Simulation summary

tetragonal scheelite BVO (space group I4₁/a) / DFT-LDA / volume: 12.3 Å³ per atom [observed: BiVO4 (Pbcn): volume = 13.46 Å³/atom (diffraction)]
GaSi3C3N (space group Pm) / DFT (r2SCAN) / lowest optical phonon at the zone centre (negative if imaginary): 188.1 cm⁻¹ / mean electronic relative permittivity: 6.261 / long-wavelength refractive index (mean over directions): 2.502
InGa2Al3Sb6 (space group P3m1) / DFT (PBEsol) / formation energy: -0.10 eV per atom
SrMgAsBr (space group P4/nmm) / optB88-vdW / formation energy: -1.53 eV per atom